Calculated properties

Co2SiGe (space group P4/mmm, No. 123), ε_[110] = -1%, uniaxial / PBEsol / net spin moment 0.28 μB/atom
Bh-ordered CoPt, pressure: 4 GPa / WC / net spin moment 1.09 μB/atom [lab value: CoPt (P4/mmm) at ambient pressure: saturation moment per atom = 1.2 μB (magnetization)]
nickel gallium sulfide (NiGa2S4) (space group C2/m, No. 12) / LDA / net spin moment 0.00 μB/atom
Mn4InAlB4 (space group Cmmm, No. 65) / PBEsol / net spin moment 0.10 μB/atom
BaFe2P2Cl2 (space group C2/m, No. 12) / PBEsol / net spin moment 0.38 μB/atom
V8Co2O15F5 (space group Amm2) / PBE+U / net spin moment 0.50 μB/atom
Ni3Au (space group Fm-3m, No. 225) / PBEsol / net spin moment 0.35 μB/atom [lab value: Ni0.75Au0.25 (alloy, Fm-3m): saturation moment per atom = 0.32 μB (quenched solid solution, from saturation magnetisation extrapolated to 0 K)]
CrBN2 (space group P-6m2, No. 187) / rVV10 / net spin moment 0.27 μB/atom
ZrVN2 (space group P4/mmm, No. 123), pressure: 2.5 GPa / r²SCAN / net spin moment 0.51 μB/atom
Cs4MnAs2Cl12 (space group R-3m, No. 166), ε_[1-100] = -1.5%, uniaxial / PBE / net spin moment 0.26 μB/atom
ZrCr3N4 (space group Cmmm, No. 65) / PBEsol (remark: not the ground state) / net spin moment 1.01 μB/atom
BaMnSbBi (space group I4/mmm) / PBE+U / net spin moment 0.00 μB/atom
Li2MnN2 (space group P-3m1, No. 164) / AM05 / net spin moment 0.60 μB/atom
TiNbRuCo (space group P4mm, No. 99) / PBE / net spin moment 0.39 μB/atom
Li7Ni9Sb8 (space group Fm-3m, No. 225) / PBE / net spin moment 0.00 μB/atom
chromium antimony trisulfide (CrSbS3), nanosheet / PBEsol / net spin moment 0.60 μB/atom
MnCoFe2 (space group C2/m), +1.12% shear strain between [100] and [010] / PBEsol (remark: doubtful) / net spin moment 0.55 μB/atom
Ta5Cr3Al2C6 (space group P3m1, No. 156), under biaxial strain of +3% in the (0001) plane / PBEsol / net spin moment 0.32 μB/atom
Cr2OTeI2 (space group Pmm2, No. 25) / PBEsol / net spin moment 1.02 μB/atom
SRO (SrRuO3) (space group Pnma, No. 62), shear strain of +3% between the [010] and [001] directions / PBE / net spin moment 0.39 μB/atom [lab value: unstrained SrRuO3 (Pnma): saturation moment per atom = 0.32 μB]
L12 TiCo3 (space group Pm-3m) / PBE / net spin moment 0.67 μB/atom
TiNbO4 (space group I-4m2, No. 119) / SCAN / net spin moment 0.11 μB/atom
Fe2CoNi (space group P2/m, No. 10), under biaxial strain of -0.8% in the (100) plane / PBE / net spin moment 1.91 μB/atom
Pr2PdO4 (space group I4/mmm, No. 139), using the Pr2CuO4 cell parameters / PBEsol / net spin moment 0.50 μB/atom